First-principles data

cubic TeZn, (110) slab, 4.3 Å film | RPBE | ionization energy 5.17 eV [observed: ionisation energy = 5.76 eV ((110) face)]
SnPtS4 (P2/m), sheet, 1 layer | LDA | ionization energy 6.25 eV